Calculated properties

| crystal | symmetry | case | method | result | experiment |
|---|---|---|---|---|---|
| EuRe2SiC | Cmcm | - | PBE+U | a 4.046 Å; cell length b 10.83 Å; c-axis lattice parameter 7.451 Å | - |
| MgCdS2 | R3m | -1% biaxial strain in the (0001) plane | DFT-PBEsol | a 4.024 Å; c-axis lattice parameter 20.00 Å; D_calc 3.567 g/cm3; mean nearest-neighbour distance 2.458 Å; minimum first-shell distance around Mg 2.440 Å; longest Mg bond length in the first coordination shell 2.448 Å | - |
| 2H-SiC | #186 | biaxially strained by -2% in the (11-20) plane | DFT-PBEsol | a 3.041 Å; c-axis lattice parameter 4.956 Å; D_calc 3.308 g/cm3; mean nearest-neighbour distance 1.861 Å; minimum first-shell distance around Si 1.861 Å; longest Si bond length in the first coordination shell 1.874 Å | unstrained SiC (2H wurtzite, P63mc): density = 3.2 g/cm³ (single crystal, X-ray density, X-ray diffraction); unstrained SiC (2H, P63mc): a = 3.081, c = 5.037 Å (300 K) |
| hexagonal BN | - | biaxially strained by -1.5% in the (0001) plane | rev-vdW-DF2 | a 2.472 Å; c-axis lattice parameter 6.531 Å; D_calc 2.384 g/cm3; mean nearest-neighbour distance 1.427 Å; minimum first-shell distance around B 1.427 Å; longest B bond length in the first coordination shell 1.427 Å | unstrained BN (hexagonal (B12), P63/mmc): a = 2.51, c = 6.7 Å; unstrained BN (hexagonal, P63/mmc): density = 2.3 g/cm³ |
| 4H-Ag | #194 | initial space group P63/mmc | DFT-PBEsol | a 2.872 Å; c-axis lattice parameter 9.335 Å; D_calc 10.75 g/cm3; mean nearest-neighbour distance 2.863 Å; minimum distance from Ag to any other atom 2.863 Å | a = 2.886, c = 10 Å (diffraction); Ag (Fm-3m): density = 10524 kg/m³ (293 K, purest) |
| ordered W0.25Mo0.75Te2 | #44 | -0.75% axial strain in the [001] direction | rVV10 | a 3.605 Å; cell length b 28.50 Å; c-axis lattice parameter 6.187 Å; D_calc 7.798 g/cm3; mean nearest-neighbour distance 2.760 Å; minimum first-shell distance around W 2.760 Å | - |
| LaIr3GeSi | #191 | biaxially strained by -4.5% in the (0001) plane | DFT-PBEsol | a 5.351 Å; c-axis lattice parameter 7.757 Å; D_calc 14.09 g/cm3; mean nearest-neighbour distance 2.556 Å; minimum first-shell distance around La 3.089 Å; longest La bond length in the first coordination shell 3.879 Å | - |
| SnPb2S3 | Immm | +1.5% biaxial strain in the (001) plane | DFT-PBEsol | a 4.194 Å; cell length b 5.938 Å; c-axis lattice parameter 12.27 Å; D_calc 6.841 g/cm3; mean nearest-neighbour distance 2.910 Å; minimum first-shell distance around Pb 2.936 Å | - |
| Mo2SeTe3 | P-6m2 | -3% biaxial strain in the (0001) plane | rev-vdW-DF2 | a 3.371 Å; c-axis lattice parameter 28.04 Å; D_calc 7.866 g/cm3; mean nearest-neighbour distance 2.654 Å; minimum first-shell distance around Mo 2.546 Å; longest Mo bond length in the first coordination shell 2.714 Å | - |
| Pb2Si4CGe5 | #156 | external pressure of 6 GPa | r2SCAN+rVV10 | a 3.346 Å; c-axis lattice parameter 24.32 Å; D_calc 6.352 g/cm3; mean nearest-neighbour distance 2.334 Å; minimum first-shell distance around Pb 2.435 Å; longest Pb bond length in the first coordination shell 3.346 Å | - |
| B4As3Sb | #8 | biaxially strained by -2% in the (001) plane | DFT-PBEsol | a 11.24 Å; cell length b 3.390 Å; c-axis lattice parameter 6.044 Å; D_calc 5.695 g/cm3; mean nearest-neighbour distance 2.060 Å; minimum first-shell distance around B 2.026 Å | - |
| TiSnS4 | P3m1 | -0.75% uniaxial strain along [11-20] | PBE+D3(BJ) | a 3.527 Å; c-axis lattice parameter 11.50 Å; D_calc 3.970 g/cm3; mean nearest-neighbour distance 2.491 Å; minimum first-shell distance around Sn 2.540 Å; longest Sn bond length in the first coordination shell 2.549 Å | - |
| barium ruthenium oxide Ba3Ru2O7 | #139 | -2% axial strain in the [001] direction | DFT-PBEsol | a 3.992 Å; c-axis lattice parameter 20.89 Å; D_calc 7.243 g/cm3; mean nearest-neighbour distance 2.166 Å; minimum first-shell distance around O 1.986 Å; longest O bond length in the first coordination shell 1.996 Å | - |
| KNaGeAs2 | Ima2 | -0.5% biaxial strain in the (001) plane | DFT-PBE | a 6.617 Å; cell length b 6.766 Å; c-axis lattice parameter 12.99 Å; D_calc 3.250 g/cm3; mean nearest-neighbour distance 2.790 Å; minimum first-shell distance around As 2.482 Å | - |
| layered LiNbO2 | - | biaxially strained by -1% in the (11-20) plane | DFT-PBEsol | a 2.872 Å; c-axis lattice parameter 10.29 Å; D_calc 5.917 g/cm3; mean nearest-neighbour distance 2.082 Å; minimum first-shell distance around O 2.072 Å; longest O bond length in the first coordination shell 2.124 Å | unstrained LiNbO2 (P63/mmc): a = 2.921, c = 10.459 Å (diffraction) |
| ordered In0.25Ga0.5Al0.25P | #6 | +1% axial strain in the [001] direction | DFT-PBE | a 6.506 Å; cell length b 3.947 Å; c-axis lattice parameter 6.939 Å; D_calc 3.776 g/cm3; mean nearest-neighbour distance 2.406 Å; minimum first-shell distance around Ga 2.359 Å | - |
| cadmium zinc oxide CdZn5O6 | #8 | - | DFT-PBE | a 12.29 Å; cell length b 3.333 Å; c-axis lattice parameter 7.943 Å; D_calc 5.649 g/cm3; mean nearest-neighbour distance 2.015 Å; β (conventional cell) 104.7 deg | - |
| TiSiC2 | #156 | biaxially strained by +2.4% in the (0001) plane | DFT-PBE | a 3.327 Å; c-axis lattice parameter 5.007 Å; D_calc 3.459 g/cm3; mean nearest-neighbour distance 1.935 Å; minimum first-shell distance around Si 1.886 Å; longest Si bond length in the first coordination shell 1.977 Å | - |
| cobalt nickel silicide CoNiSi4 | #123 | +1% axial strain in the [001] direction | DFT-PBE | a 3.791 Å; c-axis lattice parameter 5.439 Å; D_calc 4.886 g/cm3; mean nearest-neighbour distance 2.323 Å; minimum first-shell distance around Si 2.318 Å; longest Si bond length in the first coordination shell 2.769 Å | - |
| sodium silver chloride NaAgCl2 | #38 | - | DFT-PBEsol | a 3.769 Å; cell length b 3.586 Å; c-axis lattice parameter 12.99 Å; D_calc 3.816 g/cm3; mean nearest-neighbour distance 2.621 Å | - |
| MgY2NiAg | Cmmm | +1.5% biaxial strain in the (100) plane | DFT-PBEsol | a 10.55 Å; cell length b 11.31 Å; c-axis lattice parameter 3.663 Å; D_calc 5.601 g/cm3; mean nearest-neighbour distance 2.789 Å; minimum first-shell distance around Ni 2.527 Å | - |
| barium zirconium tin oxide Ba2ZrSnO6 | #123 | external pressure of 6 GPa | DFT-PBE | a 5.864 Å; c-axis lattice parameter 4.176 Å; D_calc 6.713 g/cm3; mean nearest-neighbour distance 2.245 Å; minimum first-shell distance around Sn 2.065 Å; longest Sn bond length in the first coordination shell 2.088 Å | - |
| ZrWTe4 | P2/m | - | rev-vdW-DF2 | a 6.433 Å; cell length b 3.724 Å; c-axis lattice parameter 6.761 Å; D_calc 8.053 g/cm3; mean nearest-neighbour distance 2.794 Å; β (conventional cell) 90.33 deg | - |
| ordered WVS2.5Te1.5 | #8 | biaxially strained by -1.2% in the (100) plane | r2SCAN+D3(BJ) | a 25.97 Å; cell length b 3.276 Å; c-axis lattice parameter 5.666 Å; D_calc 7.041 g/cm3; mean nearest-neighbour distance 2.433 Å; minimum first-shell distance around Te 2.686 Å | - |